r2SCAN predicts that tetragonal Mo5Ti25N29 in P4/m, tetragonal has a volume of 9.7 Å³ per atom.

r²SCAN+rVV10 predicts that CaTb6PtI12 in R-3 has a volume of 37.2 Å³ per atom.

HSE06 predicts that orthorhombic Zn4MgO5 in Pna2_1, orthorhombic has a volume of 11.9 Å³ per atom.

rev-vdW-DF2 gives tetragonal Rb4SeS in P4/mmm, tetragonal a volume of 40.5 Å³ per atom.

r2SCAN predicts that tetragonal ThAl2SrO6 in P4/mmm, tetragonal has a volume of 10.7 Å³ per atom.

r²SCAN+rVV10 gives rhombohedral Mo2Ta5Pd2N6 in R3m, rhombohedral a volume of 11.5 Å³ per atom.

r2SCAN predicts that triclinic Al2Cd15Ca2Si6O32 in P-1, triclinic has a volume of 13.8 Å³ per atom.

r2SCAN gives orthorhombic Ga2RuCoLu2 in Pmc2_1, orthorhombic a volume of 17.6 Å³ per atom.

HSE06 predicts that monoclinic Ti5BaO11 in P2_1/c, monoclinic has a volume of 11.8 Å³ per atom. As measured, it has a volume of 11.77 Å³/atom (diffraction).

r²SCAN+rVV10 gives tetragonal ZnLa2BaSe4S in I4/mcm, tetragonal a volume of 26.4 Å³ per atom.

r2SCAN predicts that orthorhombic SnTlNaO4 in Pnma, orthorhombic has a volume of 13.2 Å³ per atom.

r²SCAN+rVV10 gives orthorhombic Sn3Li2O7 in Pnma, orthorhombic a volume of 12.3 Å³ per atom.